crystal & space group & system & theory & remark & result & lab value \\
\hline
tungsten vanadium oxide (WVO$_{4}$) & Cmmm, orthorhombic & FM & LDA+U & - & magnetization M 0.4 μB per atom & - \\
Ga3AlSb4 & P1 & Cm order with 42% unlike pairs & GGA-PBEsol & - & mean atomic volume 29 Å^3/atom & - \\
ordered TiSi$_{0.625}$Ge$_{0.375}$ & P2/m, monoclinic & biaxial ε$_{∥}$ = +1.5%, (001) plane & PET-MAD-S 1.6 (machine-learned potential) & - & mean atomic volume 15 Å^3/atom & - \\
ordered Hf$_{0.5}$Zr$_{0.5}$Si & P2$_{1}$/m, monoclinic & - & GGA-PBE & - & a-axis lattice constant 5.286 Å; b-axis length 3.800 Å; c-axis lattice parameter 6.960 Å; volumetric mass density 7.741 g cm⁻³; mean nearest-neighbour distance 2.602 Å; conventional unit-cell parameter β 90.14 degrees & - \\
ordered Hf$_{0.5}$Ti$_{0.5}$Si & P2$_{1}$/m, monoclinic & biaxial ε$_{∥}$ = +2.4%, (001) plane & GGA-PBEsol & - & DOS within ~0.2 eV of E$_{F}$ 0.286 states/eV per atom; strain-induced change in total energy 15.44 meV per atom; average in-plane stress (tensile positive) 6.462 GPa & - \\
ReWS$_{3}$Se & - & two-dimensional structure & GGA-PBE & doubtful & work function 4.0 eV & - \\
ordered Al$_{0.5}$Ga$_{0.5}$P & P-4m2, tetragonal & - & GGA-PBE & - & a-axis lattice constant 3.896 Å; c-axis lattice parameter 5.504 Å; volumetric mass density 3.153 g cm⁻³; mean nearest-neighbour distance 2.383 Å & - \\
aluminum tantalum oxide (AlTaO$_{4}$) & C2/m, monoclinic & uniaxial strain ∥ [010]: -2.25%, transverse dimensions constant & mBJ & - & calculated energy band gap 5.5 eV & - \\
PbHgSe2 & P-4m2 & - & DFT-LDA & - & ΔH$_{f}$ -0.2 eV per atom & - \\
potassium beryllium nitride (KBeN) & Cmce, orthorhombic & - & PBE+D4 & doubtful & directional harmonic mean hole mass ⟨1/m$_{h}$*⟩⁻¹ 1.144 m₀ & - \\
RuOCl$_{2}$ & - & two-dimensional structure, strained -1% along both in-plane axes & GGA-PBE & - & work function 5.6 eV & - \\
MoWS$_{3}$Se & P3m1, trigonal & -3.6% [0001] uniaxial strain & PET-OMat-S+D3(BJ) (machine-learned potential) & - & strain-induced change in total energy 5.005 meV per atom; uniaxial stress (tension positive) -2.666 GPa & - \\
Ta$_{3}$CP$_{2}$ & R32, rhombohedral & - & BLYP & - & mean atomic volume 15 Å^3/atom & - \\
NbTiS4 & P-3m1 & on the lattice of NbSnS4 & PBE+D3(BJ) & - & DOS within ~0.2 eV of E$_{F}$ 0.481 states/eV per atom & - \\
PdTe2 & Pa-3 & - & r2SCAN+SOC & - & mean atomic volume 25 Å^3/atom & PdTe2 (P-3m1): volume 23.90 Å³/atom (113 K, diffraction) \\
ordered Sc$_{0.5}$In$_{0.5}$N & P4/mmm, tetragonal & - & GGA-PBEsol & doubtful & static relative permittivity 64 & - \\